Formula  Space group  System  Method  Remark  Result  lab value
tetragonal ZnTiN$_{2}$ (zinc titanium nitride)  I$\bar{4}$2d  pair: Ti Zn  PET-MAD, in a cluster expansion on structures that the potential relaxed and DFT didn't  -  disordering temperature from a cluster expansion fitted to a machine-learning potential 1460 K; temperature for complete loss of chemical long-range order from an MLIP cluster expansion (CE) 1480 K; antisite fraction at 1000 K from an MLIP-based cluster expansion 0.0 %; chemical ordering energy from a cluster expansion fitted to a machine-learning potential 85 meV per atom  -
monoclinic BaS$_{8}$  C2/c  -  r²SCAN  -  r²SCAN minimum phonon wavenumber (q = 0 optical modes and cell-doubling modes) -16 cm-1  -
monoclinic Sn$_{5}$S$_{6}$  C2/m  -  r2SCAN+rVV10  -  K$_{0}$ 45 GPa  -
trigonal Tm$_{3}$S$_{2}$  P$\bar{3}$m1  -  r²SCAN  -  volume 22.5 Å^3/atom  -
cubic W$_{2}$Gd$_{3}$P$_{3}$N$_{12}$  Ia$\bar{3}$d  -  r²SCAN  -  density 8.14 g cm⁻³; energy relative to the most stable decomposition products 90 meV per atom; energy of cohesion 5.82 eV atom⁻¹  -
trigonal SnGa$_{2}$Se$_{3}$  P3m1  -  r2SCAN+rVV10  -  K$_{0}$ 26 GPa  -
HfTa2Cu  P4/nmm  -  r²SCAN  -  heat of formation -0.04 eV atom⁻¹  -
beta-As2Te3  R-3m  -  optB86b-vdW  -  net magnetization 0.00 μB per atom  -
rhombohedral Pt$_{2}$Se$_{3}$  R$\bar{3}$m  -  rev-vdW-DF2  -  net magnetization 0.00 μB per atom  -
Ga5CoDy  No. 123  -  r²SCAN  -  density 8.04 g cm⁻³; energy relative to the most stable decomposition products -4 meV per atom; density of states at the Fermi energy 0.25 per eV per atom  -
tetragonal GaLa$_{5}$Se$_{4}$  I4/m  -  r²SCAN  -  r2SCAN resistivity of a square wire of width 8 nm at room temperature, including any spin-orbit correction 50.1 μΩ cm; electron transport relaxation time τ$_{tr}$ at room temperature (Drude model, r2SCAN, incl. any SOC correction) 14.4 fs; phonon contribution to the resistivity at 77 K from Ziman's formula with the r2SCAN functional and any spin-orbit coupling (SOC) correction 6.61 μΩ cm; intraband plasma energy at the r2SCAN level 3.04 eV; phonon-limited TCR at room temperature (r2SCAN, including any SOC correction) 0.352 % per K; resistivity anisotropy ρ$_{max}$/ρ$_{min}$ (r2SCAN, with any spin-orbit correction) 1.37  -
type-a potassium copper fluoride  -  -  HSE06  -  net magnetization 0.00 μB per atom  -
Cs2AgIn2GaTe6  C2/c  temperature: 300  r²SCAN  -  c-axis κ$_{lat}$ at room temperature from first-principles Boltzmann transport (r²SCAN) 0.22 W/(m K)  -
monoclinic Re$_{2}$KCs$_{3}$N$_{6}$  Cm  -  r²SCAN  -  theoretical energy gap 1.84 eV  -
Al2AgAsTe2  No. 119  -  r²SCAN  -  ion-clamped dielectric constant (r²SCAN) 7.91  -
triclinic HfAl$_{10}$Tl$_{8}$Cs$_{2}$Ge$_{9}$O$_{40}$  P1  -  HSE06  -  heat of formation -2.16 eV atom⁻¹  -
hexagonal GST124  -  temperature: 300  Boltzmann equation in r2SCAN+rVV10  -  average phonon broadening relative to mode frequency at room temperature from the BTE with the r2SCAN functional 8.20 %  -
ScV(BO3)2  R-3  temperature: 300  r²SCAN  -  four-phonon contribution to the total scattering rate of heat-carrying phonons at room temperature (BTE, r2SCAN) 3.7 %; MFP below which phonons contribute 50% of κ$_{lat}$ at room temperature (r²SCAN, BTE) 35.8 nm; r2SCAN lattice thermal conductivity to linear CTE ratio κ$_{L}$/α at room temperature 3.85 MW/m  -
cubic Bi$_{4}$BaCs$_{3}$O$_{12}$  Im$\bar{3}$m  -  r2SCAN+rVV10  -  net magnetization 0.00 μB per atom  -
rhombohedral InBiS$_{2}$  R$\bar{3}$m  -  HSE06  without spin-orbit coupling  theoretical energy gap 0.00 eV  -
PaMnC2  P4/nmm  -  r²SCAN  -  net magnetization 0.46 μB per atom  -
rosiaite-type calcium metaantimonate  -  -  r²SCAN  -  heat of formation -2.07 eV atom⁻¹  -
orthorhombic Li$_{2}$Si$_{2}$O$_{5}$ (lithium disilicate)  Ccc2  -  r²SCAN  -  shear modulus 53 GPa; tensile modulus 130 GPa  Young's modulus 122 GPa (polycrystal, 295 K, ultrasonic resonance); Li2Si2O5 (amorphous): shear modulus 30 GPa
antifluorite Be$_{2}$Si  -  -  PBEsol  -  volume 12.1 Å^3/atom  -